In4Pt2Zr5 (210) surface (Pbam, No. 55) by r2SCAN => surface energy 1.52 J/m2
Ru3Th (P4/mbm, No. 127) by r2SCAN => bulk modulus 197 GPa
Mn4VN5 (I4/m), neutral N vacancy by r2SCAN => change of the net moment by a vacancy 0.39 μB
Sc6VTe7I7 (R32) by r²SCAN+D4 => volume 34.9 Å³/atom
Sc2BeMgO5 (Pbam, No. 55) by G₀W₀@r²SCAN => calculated band gap by G0W0 7.15 eV
Be7HgTe8 (P-42m, No. 111), interstitial hydrogen atom (H_i) by the study of a defect (r²SCAN, against HSE06's band edges) => defect's formation energy in mid-gap, under the growth that favours it 1.73 eV
MoTaBC (010) surface (Cmcm, No. 63) by r2SCAN => adsorption energy of whole H2O in r2SCAN -0.84 eV
Mg10ZnO11HF (R3m, No. 160) by r²SCAN+rVV10 => holes' least distance to the next band, among the states near their edge 0.00 eV, hole mass in the lightest direction 2.07 mₑ, distance from the holes' edge to the other spin's 0.00 eV, holes' distance to the next band at their edge 0.00 eV
Sn3Mg2Se6S2 (P213, No. 198) by r²SCAN+rVV10 => volume 25.0 Å³/atom
SnHfS3 (P21/m, No. 11), neutral vacant sulfur site (VS) by HSE06+D3 => change of the net moment by a vacancy 0.00 μB
C3S2 (Cmce, No. 64) by r²SCAN+rVV10 => net magnetic moment 0.00 μB/atom
Na5KAs2 (Immm, No. 71), interstitial hydrogen atom (H_i) by a hydrogen-like model (on r²SCAN+rVV10's band mass) (remark: a hydrogen-like estimate) => defect's deepest level, from the nearer band edge 0.01 eV, defect's donor level, below the conduction-band bottom 0.01 eV
Zn2Mg5O7 (R-3m, No. 166) by DD-r²SCANH with spin-orbit coupling => excess of the least direct gap over the band gap by DD-r2SCANH 0.00 eV
Ir10Th4K3Si10 (I4/mmm, No. 139) by r²SCAN+rVV10 => density 9.28 g/cm³, cohesive energy 6.60 eV/atom, states at Fermi level 0.459 per eV per atom
Co5Eu (Cmcm, No. 63) by r2SCAN => bulk modulus 117 GPa
TaHf4N4 (001) surface (I4/m, No. 87) by r2SCAN => work function 2.92 eV
In4PbBi3 (I4/mcm) by r²SCAN+rVV10 => net magnetic moment 0.00 μB/atom
YNi3Al4O12 (Im-3) by r2SCAN => density 5.25 g/cm³, energy above competing phases 53 meV/atom, cohesive energy 5.83 eV/atom
Ti5Li11O16 (P-1, No. 2) by r2SCAN => Young's modulus 179 GPa
Bi4CaSi3O13 (P63, No. 173) by r2SCAN => shear modulus 46 GPa, Young's modulus 117 GPa
AuReN2 (P42/mmc), (203) surface by r2SCAN => surface energy 0.49 J/m2
Zr2CoSb2 (F-43m) by r2SCAN => shear modulus 56 GPa, Young's modulus 145 GPa
ScCuS2 (P3m1, No. 156) by r²SCANh => volume 18.2 Å³/atom; vs lab value: volume = 18.40 Å³/atom (diffraction)
Cd2PCl (I-42d), (101) surface by HSE06, as a correction to r²SCAN+rVV10 (remark: from the mean of two faces 0.4 eV apart) => ionisation energy by HSE06 6.12 eV, electron affinity by HSE06 at the most stable face 4.15 eV
Cr2Ca3Sr2O7 (001) surface (Immm, No. 71) by r2SCAN => surface energy 0.83 J/m2
Mo3HfScC5 (10-10) surface (P63mc, No. 186) by r2SCAN => surface energy 2.53 J/m2
Ga2GeTe (I-42d, No. 122) by r²SCAN+rVV10 => bulk modulus 56 GPa
Li3Cu3MgTe4 (R3m) by r²SCAN+rVV10 => density 5.54 g/cm³, energy above competing phases 36 meV/atom, cohesive energy 3.30 eV/atom
Fe6SiSb3 (P63/m, No. 176) by r2SCAN => volume 17.0 Å³/atom
Al3Cu2CsO6 (P21/m, No. 11) by HSE06 => calculated band gap 0.00 eV
Cu2SeS (Pna21), (120) surface by r2SCAN => surface energy 0.45 J/m2
BaBeO2 (R-3c) by r2SCAN => calculated band gap 4.26 eV